DFT results

compound; symmetry; case; method; remark; calculated bandgap energy [eV]; experiment
Zn4TeS2Se; Pm; -; r2SCAN0; -; 2.66; -
HgZnS2(11-20) surface; P3m1; 7.9 Å thick film; PBE; -; 1.55; -
ScTlSe2; R-3m; -; PBE; -; 0.42; -
δ-CsPbI3(010) surface; -; 9.5 Å thick film; HSE06; -; 3.50; -
orthorhombic Cd2SnO4(010) surface; -; 14.9 Å thick film; HSE06@PBE; -; 1.90; -
NiIn2; I4/mcm; (101) surface, 10.5 Å film; PBEsol; -; 0.00; -
zinc-blende CdS(110) surface; F-43m; 18.5 Å thick film; HSE06@PBE; -; 2.27; bulk CdS (sphalerite, F-43m): band gap 2.42 eV (298 K)
PbSnTe3(11-20) surface; R3m; 8.7 Å thick film; PBE; doubtful: the gap is so narrow that the bands may be crossed or inverted; 0.10; -
hexagonal-diamond Ge; P63/mmc; (0001) surface, 6.6 Å film, hydrogen-capped; PBEsol; -; 0.49; -
SnGeSeTe; R3m; (11-20) surface, 8.4 Å film; r2SCAN; -; 0.95; -
Bi2Te3; R-3m; 2D form, 1 monolayer; PBE+D3(BJ); -; 1.07; Bi2Te3 (rhombohedral tetradymite, R-3m): band gap 0.14 eV (film, 10 layers, 300 K, ARPES)
GaAl; C2/m; (100) surface, 9.5 Å film; r2SCAN; -; 0.00; -
rutile WO2(001) surface; -; 5.3 Å thick film; PBE; -; 0.00; -
TiNiSi; P-62m; -; WC; -; 0.00; -
KF; Fm-3m; -; PBE+D3(BJ); -; 6.32; band gap 10.9 eV (rocksalt, 80 K, direct, Γ15(3/2)-Γ1 interband threshold, optical absorption)
orthorhombic MgSiN2; Pna21; (010) surface, 16.2 Å film; HSE06; -; 4.26; bulk MgSiN2 (wurtzite-type superstructure, orthorhombic, Pna21): band gap 5.6 eV (powder, X-ray absorption and emission spectroscopy)
GeLuScTiO6; R3; -; HSEsol; -; 2.87; -
Sb2SSeTe; R3m; -; r2SCAN+D3(BJ); -; 0.62; -
Pb4Hf2TiSnO12; Imm2; -; B3LYP; -; 3.94; -
AlAsN2O(010) surface; Cc; 8.7 Å thick film; HSE06@PBE; -; 3.56; -
Al2AsP; P-4m2; -; HSE06@PBE; -; 1.92; -
SrCl2(010) surface; Pnnm; 16.6 Å thick film; HSE06@PBE; -; 6.42; bulk SrCl2 (Fm-3m): band gap 7.5 eV
GeSi3; Cmcm; (001) surface, 5.9 Å film, hydrogen-capped; PBE; -; 1.52; -
K2PtSi2; P-3m1; (11-20) surface, 5.7 Å film; HSE06; doubtful: the cells may differ in a second way, such as a distortion that only some of them made, so their differences needn't come from the stated change; 0.77; -